At the GGA-PBEsol level, VFe2 (I4/mmm) (remark: doubtful) shows an incompressibility of 213 GPa.

According to DFT-LDA, MgTlAsCl6 (P312) (in the MgTlSbCl6 lattice) (remark: doubtful: it relaxed to a cell whose proportions differ from the given one's by over 8%) has a lowest optical-branch frequency at the BZ center (negative for an imaginary mode) of 29.87 1/cm.

At the r2SCAN+D3(BJ) level, NbSnS2Se2 (P-3m1) (-2.4% (0001) biaxial strain) shows a lowest optical-branch frequency at the BZ center (negative for an imaginary mode) of 28.12 1/cm.

According to vdW-DF-C09, NbSiP (P4/nmm) has a lowest optical-branch frequency at the BZ center (negative for an imaginary mode) of 111.2 1/cm.

According to GGA-PBEsol, TiGe2 (I4/mmm) has a DOS near EF (about ±0.2 eV) of 0.921 states/eV per atom and a mean magnitude of the group velocity on the Fermi surface of 4.234 10⁵ m/s.

According to PET-OMat-S (machine-learned potential), VPtGe (P21/m) (+1.5% (100) biaxial strain) has an atomic volume of 15.0 Å³ per atom.

According to HISS, TiOs2Si (Fm-3m) has a lowest optical-branch frequency at the BZ center (negative for an imaginary mode) of 219.3 1/cm.

At the GGA-PBEsol level, LuZr3In2 (P-3m1) (on the lattice of HfZr3In2) shows a DOS near EF (about ±0.2 eV) of 0.940 states/eV per atom.

According to GGA-PBEsol, V6CuNi (Pm-3) has an atomic volume of 12.4 Å³ per atom.

According to mBEEF, MoVC (I-42d) (on the lattice of TiVC) has a DOS near EF (about ±0.4 eV) of 0.715 states/eV per atom.

At the GGA-PBEsol level, Rb2PbCd2Se4 (C2/m) (remark: doubtful) shows an orientationally averaged effective hole mass (harmonic average) of 0.998 m0.

At the GGA-PBEsol level, Cu2SiO4 (I-42d) ((001) biaxial strain, ε∥ = +1.6%, ε⊥ = 0) (remark: doubtful: two programs disagree under PBEsol) shows a magnetic moment of 0.18 μB per atom.

At the RPA@r2SCAN level, KLi2P (Fm-3m) (remark: doubtful: it includes the strain energy of another functional's geometry) shows a formation energy of -0.51 eV/atom.

According to HSE, LuNi4Sn (Cmmm) has an incompressibility of 143 GPa.

At the MACE-MPA-0 (machine-learned potential) level, HfZrGe2O8 (I-4m2) shows an incompressibility of 194 GPa.

At the GGA-PBEsol level, Cu2In4SbPS4 (C222) shows a formation energy of -0.33 eV/atom.

According to HSE, CsK2Au3Br6 (C2/m) has a formation energy of -1.11 eV/atom.

According to DFT-LDA, Nb2Cu3 (Immm) (in the Nb2Pd3 lattice) has a computed band-gap energy of 0.00 eV.

At the r²SCAN level, BaScF5 (P4/mmm) (remark: without LO-TO splitting) shows a highest phonon wavenumber at q = 0 (without LO–TO splitting) of 478 1/cm.

At the r2SCAN+SOC level, PtAl5 (I4/mcm) shows a DOS near EF (about ±0.4 eV) of 0.226 states/eV per atom.

According to optPBE-vdW, Hf2VW (Fm-3m) (in the Nb2VW lattice) has a DOS near EF (about ±0.2 eV) of 1.421 states/eV per atom, a mean magnitude of the group velocity on the Fermi surface of 3.907 10⁵ m/s, a degree of spin polarisation around EF of -12.54 % and a largest local spin magnetic moment μ_spin of 1.604 μ_B.

At the r2SCAN-L level, tetragonal YNbO4 (+2.4% (001) biaxial strain) shows a computed band-gap energy of 3.85 eV. Experiment gives unstrained YNbO4 (C2/c) a band gap of 4.1 eV (powder, absorption edge and luminescence excitation).

At the HSE level, CaMgAl (P-62m) (remark: doubtful) shows a DOS near EF (about ±0.2 eV) of 0.446 states/eV per atom.

According to PBEsol+DMFT, FeCo (Amm2) has a largest paramagnetic-state d-shell local moment at long times of 0.679 μ_B, a largest unscreened (instantaneous) d-shell local moment of 1.958 μ_B and a mass enhancement factor of 1.755.

At the r²SCAN level, IrAl5 (Pmmm) (+2.4% biaxial strain in the (010) plane) (remark: without LO-TO splitting) shows a highest phonon wavenumber at q = 0 (without LO–TO splitting) of 394 1/cm.

According to rSCAN, ScSe (F-43m) has a formation energy of -1.50 eV/atom.

According to GGA-PBEsol, Co2GeS4 (I-42m) (in the Mn2GeS4 lattice) (remark: without LO-TO splitting) has a highest phonon wavenumber at q = 0 (without LO–TO splitting) of 339 1/cm.

At the HSE level, cubic Cu3N shows a lowest optical-branch frequency at the BZ center (negative for an imaginary mode) of 106.1 1/cm.

At the HSE level, Mg2ScSn (P4/mmm) (+2.4% biaxial strain in the (001) plane, other dimensions held) (remark: without LO-TO splitting) shows a highest phonon wavenumber at q = 0 (without LO–TO splitting) of 258 1/cm.

At the MACE-MPA-0 (machine-learned potential) level, Hf4GaSi (I422) (remark: without LO-TO splitting) shows a highest phonon wavenumber at q = 0 (without LO–TO splitting) of 223 1/cm.

According to GGA-PBEsol, SrTaP2O8 (C2/m) has a lowest optical-branch frequency at the BZ center (negative for an imaginary mode) of 31.25 1/cm.

According to HSE, Hf3NbRh2 (P4/mmm) has a formation energy of -0.68 eV/atom.